| compound | space group | system | expt. | method | remark | result |
|---|---|---|---|---|---|---|
| Sc2MnAgC | P4/mmm | neutral Mn vacancy, 30-atom cell, from the pure elements | - | DFT (PBEsol) | not the ground state; doubtful: the cells may be in different spin or electronic states, so their differences needn't come from the stated change | defect formation energy 2.40 eV |
| Y₁₆Sc₃Al₅O₃₆ | No. 1 | - | - | DFT (PBEsol) | - | ρ 4.551 g/cm^3; average nearest-neighbor distance 1.986 Å; a-axis lattice constant 7.287 Å; cell length b 10.55 Å; cell length c 11.32 Å; mean Al–neighbor distance (4 nearest neighbors) 1.763 Å |
| TiSn3S4Se4 | C2 | - | - | HSE06 hybrid DFT | - | computed largest spacing between adjacent energy levels near the Fermi level 0.891 eV; computed energy separation between the highest filled and lowest empty states 0.891 eV |
| SrGaAlSe4 | P4/nbm | (100) surface, 3.8 Å film | - | r2SCAN meta-GGA | - | ionisation energy 6.00 eV |
| CsRbAg₂HfSe₄ | No. 3 | neutral Hf-on-Ag antisite (site 2 of 2), 36-site supercell | - | r2SCAN+D3(BJ) | - | total spin moment per cell 1 Bohr magnetons; max. atomic spin moment ms 0.207 Bohr magnetons |
| Ga₂Te₅ | No. 36 | - | Ga2Te5 (I4/m): smallest direct gap 1.36 eV (film, optical absorption corrected for scattering) | GW (G0W0@r2SCAN) | - | computed energy band gap 1.32 eV |
| Cu₄CrFeSi₂Se₈ | No. 38 | - | - | r2SCAN meta-GGA | - | ρ 5.119 g/cm^3; average nearest-neighbor distance 2.350 Å; a-axis lattice constant 7.991 Å; cell length b 7.992 Å; cell length c 10.67 Å; mean Fe–neighbor distance (4 nearest neighbors) 2.485 Å |
| Fe₄Pt₅ | No. 139 | - | - | MEAM (force field) | - | C44 85.43 GPa; isotropic Poisson ratio (VRH) 0.369; vL (polycrystal) 4.448 km s⁻¹; aggregate shear-wave velocity VS 2.024 km s⁻¹; Debye temperature from elastic wave velocities 284.1 K |
| Hf₃CuGa₃ | No. 12 | - | - | r2SCAN meta-GGA | - | a-axis lattice constant 9.980 Å; cell length b 3.965 Å; cell length c 13.03 Å |
| AgCu2 | Fd-3m | neutral Cu vacancy, 24-atom cell | - | r2SCAN meta-GGA | - | D(E) averaged from about 0.4 eV below to about 0.4 eV above EF 0.296 states/eV per atom |
| Cu2ZnO3 | Pmmn | - | - | r2SCAN+rVV10 | - | volume per atom 10.0 Å³/atom |
| Sc₈Te | No. 189 | neutral Sc vacancy (11-fold site), 27-atom supercell, Sc-rich conditions | - | HSE06 hybrid DFT | doubtful: it includes the strain energy of another functional's geometry | defect formation energy 1.87 eV |
| PdAu₁₄In | No. 38 | neutral H interstitial, 32 atoms per supercell, pure elements as reference | - | r2SCAN+SOC | doubtful: it includes the strain energy of another functional's geometry | defect formation energy 0.63 eV |
| Ba₄GaO(110) | No. 31 | film 12.4 angstroms in thickness | - | HSE12s | - | computed energy band gap 0.00 eV |
| MnP-type PdSi | No. 62 | substitutional Li impurity at the Pd site, 1 out of 16 | - | r2SCAN meta-GGA | - | a-axis lattice constant 5.596 Å; cell length b 3.390 Å; cell length c 6.199 Å; avg. dopant–NN distance (10 neighbors) 2.646 Å; per-atom volume change ΔV/V0 -0.393 % |
| VSe₂ | No. 194 | two-dimensional (2D) nanosheet, 1-layer slab | VSe2 (P-3m1): work function 5 eV (film, 1 layer, 300 K, synchrotron photoemission) | r2SCAN+D3(BJ) | - | work function φ 5.28 eV |
| CaLa₂Ni₂(100) | No. 65 | film 8.3 angstroms in thickness | - | DFT (PBEsol) | - | work function φ 2.38 eV |
| CrAlF₆ | No. 148 | neutral Cu interstitial, 32 atoms per supercell, pure elements as reference | - | N12 | doubtful: it includes the strain energy of another functional's geometry | defect formation energy 3.01 eV |
| Pt₃Cu₅ | No. 166 | - | - | SOGGA | - | D(E) averaged from about 0.4 eV below to about 0.4 eV above EF 0.546 states/eV per atom |
| ScMo₃Fe₈ | No. 156 | neutral Mo vacancy (next to 12 Fe and 4 Mo), 36-site supercell | - | r2SCAN meta-GGA | doubtful | D(E) averaged from about 0.4 eV below to about 0.4 eV above EF 0.806 states/eV per atom; near-EF spin polarization 9.69 %; total spin moment per cell 52.27 Bohr magnetons; max. atomic spin moment ms 2.648 Bohr magnetons |
| MoRhPt | No. 107 | - | - | DFT-LDA | - | D(E) averaged from about 0.2 eV below to about 0.2 eV above EF 0.797 states/eV per atom; average Fermi velocity 4.923 10⁵ m/s |
| ZrSe2 | R-3m | - | - | TASK | - | me* 0.48 mₑ |
| Ca4Cu | Pm-3m | neutral Ca vacancy (12-fold site), 40-atom cell, Cu-rich | - | SevenNet-l3i5 (machine-learned potential) | - | defect formation energy 0.53 eV |
| Cu₂ZrTe₃(001) | No. 12 | film 7.1 angstroms in thickness | - | BEEF-vdW | doubtful: it includes the strain energy of another functional's geometry | surface formation energy 0.35 J m⁻² |
| CoNiGe | No. 26 | neutral Ge vacancy (next to 3 Co and 7 Ni), 24 atoms per supercell, pure elements as reference | - | DFT (PBEsol) | - | defect formation energy 2.54 eV |
| Ta₅NbC₆ | No. 164 | substitutional Hf impurity at the Nb site, 1 out of 4 | - | r2SCAN meta-GGA | - | energy of substitution -1.01 eV |
| GaAl5N4P2 | Cm | Si substituting for P (site 2 of 2), 1 in 8 | - | r2SCAN meta-GGA | doubtful | total spin moment per cell 0.333 Bohr magnetons; max. atomic spin moment ms 0.079 Bohr magnetons |
| orthorhombic CaGeO₃ perovskite(100) | - | film 5.3 angstroms in thickness | - | DFT (PBEsol) | - | surface formation energy 0.95 J m⁻² |
| ZrSiP₂ | No. 1 | substitutional As impurity at the P site (next to 1 Si), 1 out of 14 | - | BEEF-vdW | - | D(E) averaged from about 0.4 eV below to about 0.4 eV above EF 0.097 states/eV per atom |
| Ni3Si4 | P-1 | neutral Si vacancy (6-fold site), 35-atom cell, Ni-rich | - | DFT (PBEsol) | - | defect formation energy 1.72 eV |
| CaPtGeSi2 | I4mm | Pb substituting for Ge, 1 in 9 | - | DFT (PBEsol) | - | energy of substitution 1.32 eV |
| GaAlPAs | No. 25 | neutral Al-on-P antisite, 32 atoms per supercell, pure elements as reference | - | DFT-LDA | doubtful: it includes the strain energy of another functional's geometry | defect formation energy 3.36 eV |